DFT results

Calculations on Sr<sub>3</sub>BAsO<sub>3</sub> in #194 with optB88-vdW yield a calculated band-gap energy of 1.91 eV.
With PBE, we obtain for CaMg<sub>3</sub>O<sub>8</sub> (calcium magnesium oxide) in #148 a hole effective mass m<sub>h</sub>* harmonically averaged over directions of 1.916 m₀.
With PBE+D3(BJ), we obtain for CaIn2 in P63/mmc (+0.5% biaxial strain in the (10-10) plane) a DOS within ~0.2 eV of E<sub>F</sub> of 0.168 states/eV per atom.
Calculations on InGaAl2N4 in P-42m (-2% uniaxial strain along [100]) with PET-OMat-S (machine-learned potential) yield a volume per atom of 12.1 Å3/atom.
With BLYP, we obtain for CsLaZr<sub>2</sub>O<sub>6</sub> (cesium lanthanum zirconium oxide) in #38 (-3% uniaxial strain along [010]) a calculated smallest direct gap of 3.439 eV.
Measurements on CaCu3Ru4O12 (Im-3) find a volume of 10.25 Å³/atom (diffraction). Calculations on quadruple perovskite calcium copper ruthenate with PBE yield a volume per atom of 10.4 Å3/atom.
Experiment gives unstrained ZnTe (zinc blende, F-43m) a highest zone-centre phonon of 177 cm⁻¹ (single crystal, 300 K, off-resonance Raman). With bond-order (force field), we obtain for wurtzite zinc telluride (-3% uniaxial strain along [0001]) (remark: without LO-TO splitting) a maximum zone-center phonon frequency (no LO-TO splitting) of 245 cm^-1.
With r²SCAN, we obtain for a 2D slab of SnSe<sub>2</sub> (stannic selenide) (+6% biaxial strain in its plane) a CBM depth below vacuum of 5.51 eV.
Calculations on Ti<sub>3</sub>HfC<sub>2</sub>N<sub>2</sub> in #25 (-3% uniaxial strain along [010]) with GFN1-xTB (tight binding) yield a volume per atom of 9.8 Å3/atom.
With PET-OMat-S (machine-learned potential), we obtain for ordered W<sub>0.75</sub>Mo<sub>0.25</sub>O<sub>3</sub> in #123 a shear modulus (VRH average) of 122.4 GPa, a Hill-averaged Young's modulus of 308.2 GPa, a C<sub>11</sub> of 570.6 GPa, a C<sub>12</sub> of 35.09 GPa, a C<sub>13</sub> of 33.14 GPa and a C<sub>33</sub> of 570.9 GPa.
Calculations on CuBePI in Pmm2 (at 1 GPa) with r²SCAN yield a DOS within ~0.2 eV of E<sub>F</sub> of 0.268 states/eV per atom and a mean magnitude of the group velocity on the Fermi surface of 4.711 10⁵ m/s.
With PBE, we obtain for Na3As-type trirubidium arsenide (+2% biaxial strain in the (0001) plane) (remark: without LO-TO splitting) a maximum zone-center phonon frequency (no LO-TO splitting) of 98 cm^-1.
With MACE-MPA-0 (machine-learned potential), we obtain for Al<sub>6</sub>AsSb<sub>5</sub> in #8 a θ<sub>D</sub> from the mean sound velocity of 272.9 K.
With r²SCAN, we obtain for Ca<sub>2</sub>AgInO<sub>4</sub> (calcium silver indium oxide) in #123 (remark: doubtful: it includes the strain energy of another functional's geometry) an E<sub>f</sub> of -1.86 eV atom⁻¹.
With PBE, we obtain for HfZrO4 in Pc (remark: doubtful) a hole effective mass m<sub>h</sub>* harmonically averaged over directions of 2.619 m₀.
In the lab, unstrained TiO2 (anatase, I41/amd) shows a smallest direct gap of 3.5 eV. Calculations on TiO<sub>2</sub> (titanium(IV) oxide) in #137 (on the lattice of HfO2) with PBE yield a calculated smallest direct gap of 2.121 eV.
Calculations on Cd2SeTe in R3m with PBE yield a volume per atom of 33.0 Å3/atom.
With PBEsol, we obtain for V<sub>3</sub>S<sub>4</sub> (trivanadium tetrasulfide) in #12 (no spin) (remark: doubtful: it includes the strain energy of another functional's geometry) a total energy referenced to the ferromagnetically initialised calculation of 21.71 meV per V atom.
With HSE06@PBE, we obtain for KBiHf<sub>2</sub>O<sub>6</sub> (potassium bismuth hafnium oxide) in #12 a calculated smallest direct gap of 4.396 eV.
Calculations on Na<sub>2</sub>MgZnAs<sub>2</sub> (sodium magnesium zinc arsenide) in #115 with PET-MAD-S 1.6 (machine-learned potential) yield an E<sub>f</sub> of -0.69 eV atom⁻¹.
In experiments on Cs (Im-3m), the volume is 111.66 Å³/atom (78 K, diffraction). Calculations on Cs (caesium) in #225 with PBE+D3(BJ) yield a volume per atom of 116.5 Å3/atom.
Calculations on BiZrBaNaO<sub>6</sub> in #129 (-1.5% uniaxial strain along [110], other dimensions held) with MACE-MPA-0 (machine-learned potential) yield a strain energy per atom of 3.010 meV atom⁻¹ and a uniaxial stress (tension positive) of -4.349 GPa.
Calculations on RbCu<sub>4</sub>Te<sub>3</sub> (rubidium copper telluride) in #123 (+4.5% biaxial strain in the (001) plane) with PBEsol yield a DOS within ~0.2 eV of E<sub>F</sub> of 0.349 states/eV per atom, a strain energy per atom of 6.533 meV atom⁻¹ and an avg. in-plane stress (+ = tension) of 0.968 GPa.
Calculations on LiSiNO in Pca21 (-1.2% uniaxial strain along [010]) with vdW-DF-C09 yield an electron effective mass of 0.48 m₀.